Task: estimate the HSE06@PBE result for the (10-10) wurtzite ZnO surface in P63mc, hexagonal (8.4 Å thick).
Answer: ionization energy 7.31 eV
In experiments on it, the ionisation energy is 7.82 eV ((10-10) face).